When HfPtSi (F-43m) (on the lattice of TiPtSi) is calculated with DFT-LDA, the calculated electronic band gap is 1.56 eV.
Measurements on unstrained MnS (F-43m) find a volume of 21.95 Å³/atom (diffraction). When manganese(II) sulfide (MnS) (I-4m2) (biaxial ε∥ = -2.25%, (001) plane) is calculated with PET-OMat-S (machine-learned potential), the volume per atom is 22.3 Å³/atom.
We ran r2SCAN meta-GGA on HfTiO4 (C2/m) and found that its CBM effective mass is 0.90 m0.
When Sr2TiHfO6 (P4/mmm) is calculated with DFT (PBE), the E_f is -3.20 eV per atom.
We ran PBE+SOC on a sheet of InS (-1.5% uniaxial strain in its plane, at right angles to a shortest lattice vector) and found that its electron affinity (EA) is 4.05 eV.
We ran mBJ on Mn2ZrTiO6 (R3) (remark: not the ground state) and found that its maximum local spin moment is 4.581 μB.
We ran HSE06@PBE on a two-dimensional structure of WMo3S8 and found that its calculated electronic band gap is 2.22 eV.
We ran r2SCAN meta-GGA on Hf2SnSiO8 (I-4m2) (-1.5% biaxial strain in the (110) plane) and found that its lattice parameter a is 6.691 Å, its length of lattice vector c is 6.281 Å, its theoretical density is 7.467 g/cm3, its average nearest-neighbor distance is 1.827 Å, its shortest Sn nearest-neighbour distance is 1.903 Å and its longest Sn–neighbour distance in the first coordination sphere is 1.903 Å.
When Al2AsP (P3m1) (P3m1 ordering, 17% unlike pairs) is calculated with PBE+D3(BJ), the calculated electronic band gap is 1.26 eV.
We ran DFT (PBEsol) on MgPbSSe (R3m) and found that its E_f is -0.98 eV per atom.
We ran PET-OMat-S (machine-learned potential) on CoNi4Si10 (Immm) and found that its K0 is 144 GPa.
When Sn3Ge6Si (R3m) (biaxial ε∥ = -1%, (0001) plane) is calculated with DFT (PBEsol), the lattice parameter a is 4.146 Å, the length of lattice vector c is 51.51 Å, the theoretical density is 5.327 g/cm3, the average nearest-neighbor distance is 2.505 Å, the shortest Si nearest-neighbour distance is 2.401 Å and the longest Si–neighbour distance in the first coordination sphere is 2.562 Å.
When CsPbBr2Cl (P4/mmm) is calculated with DFT (PBEsol), the hole conductivity effective mass (directional harmonic mean) is 0.148 m0.
We ran rSCAN on YScN2 (P4/mmm) and found that its calculated direct gap Eg,dir is 0.419 eV.
Experimentally, GaN (P63mc) has a volume of 11.52 Å³/atom (diffraction). When zinc-blende gallium nitride (F-43m) is calculated with DFT (PBE), the volume per atom is 11.8 Å³/atom.
We ran PBE+U on GdCuO2 (Ibam) and found that its calculated Eg sampled on the k-grid (possibly larger than the full-zone gap, set to 0 when less than 0.1 eV) is 0.00 eV.
When Hf3Cu4Ge2 (P-62m) (under uniaxial strain of +1.2% in the [11-20] direction) is calculated with DFT (PBE), the N(E) within ~0.2 eV of EF is 0.355 states/eV per atom.
We ran DFT (PBEsol) on Sc3InGa2N6 (P3m1) and found that its E_f is -1.02 eV per atom.
Measurements on unstrained SiC (51-layer polytype, R3m) find a volume of 10.34 Å³/atom (diffraction). We ran MACE-MPA-0 (machine-learned potential) on 4H-silicon carbide (under uniaxial strain of +1% in the [11-20] direction) and found that its volume per atom is 10.6 Å³/atom.
We ran r2SCAN meta-GGA on Cu2CdTiSe4 (I-42m) and found that its softest optical mode frequency at q = 0 (negative if unstable) is 49.66 1/cm.
We ran PET-OMat-S (machine-learned potential) on La2Ir2I (P63/mmc) and found that its Voigt–Reuss–Hill shear modulus is 22.67 GPa, its Hill-averaged Young's modulus is 60.07 GPa, its elastic tensor component C11 is 129.5 GPa, its elastic tensor component C12 is 86.11 GPa, its elastic tensor component C13 is 17.43 GPa and its elastic tensor component C33 is 70.42 GPa.
When antiperovskite Co3ZnN (non-spin-polarized) is calculated with DFT (PBE), the volume per atom is 10.3 Å³/atom.
When LaBiFe2O6 (R3) (biaxial ε∥ = +1.6%, (0001) plane) is calculated with DFT (PBEsol) (remark: doubtful), the energy relative to the unstrained structure is 5.198 meV per atom and the avg. in-plane stress (+ = tension) is 4.490 GPa.
When PbCdSe2 (P4/mmm) is calculated with DFT (PBEsol), the calculated electronic band gap is 0.00 eV.
When zinc-blende ZnSe (F-43m) (biaxial ε∥ = -1.5%, (001) plane) is calculated with PET-MAD-S 1.6 (machine-learned potential), the energy relative to the unstrained structure is 2.611 meV per atom and the avg. in-plane stress (+ = tension) is -1.260 GPa.
When AuCu3Sn4 (C2) is calculated with DFT-LDA, the calculated electronic band gap is 0.00 eV.
When WMn (Cmmm) is calculated with MACE-MPA-0 (machine-learned potential), the volume per atom is 14.0 Å³/atom.
When Sc4InN5 (I4/m) is calculated with HSE03, the calculated direct gap Eg,dir is 2.384 eV.
We ran DFT-LDA on YScSi2O7 (C2) (shear strain of +5.4% between the [010] and [100] directions) and found that its energy relative to the unstrained structure is 6.390 meV per atom and its shearing stress is 3.224 GPa.
We ran WC on AlGaB2As4 (P-42m) and found that its calculated direct gap Eg,dir is 0.610 eV.
When Sn3Si3N8 (Pm) (biaxial ε∥ = -1.2%, (010) plane) is calculated with DFT-LDA, the CBM effective mass is 0.33 m0.
We ran PBEsol+D3 on Janus SnSSe (P3m1) and found that its hole conductivity effective mass (directional harmonic mean) is 0.549 m0.